Computed values

Task: estimate the r²SCAN+rVV10 result for Tl3AsCl6 [P21/c, monoclinic].
Answer: principal EFG component V_zz at the As site -0.81 ×10²¹ V/m², η of the EFG at As 0.28, As quadrupolar coupling constant C_Q (absolute value) 6.06 MHz and highest nuclear quadrupole resonance frequency of arsenic 3.07 MHz

Q: What does r²SCAN+rVV10 give for K2PrSmS4 [P2/m, monoclinic]?
A: The ΔE(VB1–VB2) is 0.00 eV.

Task: estimate the r2SCAN meta-GGA result for Li4PtCdPb2 [P-4m2, tetragonal].
Answer: mean atomic volume 18.7 Å^3/atom

Task: estimate the r2SCAN meta-GGA result for YNiB4 [Pbam, orthorhombic].
Answer: mean atomic volume 9.6 Å^3/atom

Q: What does HSE06 hybrid DFT give for FeInIrO6 [P-31c, trigonal]?
A: The calculated smallest direct band-gap energy E_g,dir is 1.22 eV.

Task: estimate the r²SCAN+U+rVV10 result for AgMn5Cl12 [C2/m, monoclinic].
Answer: magnetic moment 0.00 μ_B/atom

Task: estimate the r2SCAN meta-GGA result for Hf2TiInB [P4/mmm, tetragonal].
Answer: formation enthalpy -0.46 eV per atom

Q: What does r2SCAN meta-GGA give for Al(SeO4)F [C2/c, monoclinic]?
A: The shear modulus is 46.9 GPa, the Young's modulus E is 118 GPa, the Poisson coefficient is 0.25, the ρ_calc is 3.74 g/cm3, the hydrostatic bulk modulus is 76.9 GPa and the elastic anisotropy (universal index) is 0.97.

Task: estimate the r2SCAN meta-GGA result for YMgIr2Ga2 [P-3m1, trigonal].
Answer: Bader partial charge averaged over Y sites 1.80 e, Bader partial charge averaged over Mg sites 1.61 e, Bader partial charge averaged over Ir sites -1.83 e and Bader partial charge averaged over Ga sites 0.12 e

Task: estimate the r2SCAN meta-GGA result for TlNi2S3 [R-3m, rhombohedral].
Answer: calculated smallest direct band-gap energy E_g,dir 0.70 eV and calculated fundamental gap including spin–orbit effects 0.62 eV

Q: What does r²SCAN+rVV10 give for ReCO4N3H6 [P-1, triclinic]?
A: The C11 is 26.7 GPa, the C12 is 15.3 GPa, the C13 is 17.1 GPa, the C22 is 29.6 GPa, the C23 is 12.3 GPa and the C33 is 58.9 GPa.

Task: estimate the r2SCAN meta-GGA result for KCuZrS3 [Cmcm, orthorhombic].
Answer: calculated smallest direct band-gap energy E_g,dir 0.85 eV
Measurements on it find a band gap of 1.4 eV (powder, diffuse reflectance).

Task: estimate the r2SCAN meta-GGA result for LaNbRh2Bi2 [Pmn21, orthorhombic].
Answer: electron effective mass along b 0.48 m_0, electron effective mass along [100] 0.55 m_0 and conduction-band effective mass along c 1.0 m_0

Q: What does r2SCAN meta-GGA give for Hf4GaBi [I422, tetragonal]?
A: The reflectivity at 450 nm is 47 %, the reflectivity at 550 nm is 45 %, the reflectivity at 633 nm is 46 % and the reflectivity at 650 nm is 47 %.

Q: What does r2SCAN meta-GGA give for KPuO2 [P63/mmc, hexagonal]?
A: The saturation magnetisation μ_0M_s is 0.84 T.

Task: estimate the r2SCAN meta-GGA result for Zr6C3ON2 [C2/m, monoclinic].
Answer: Bader partial charge averaged over Zr sites 1.98 e, Bader partial charge averaged over C sites -2.18 e, Bader partial charge averaged over O sites -1.50 e and Bader partial charge averaged over N sites -1.92 e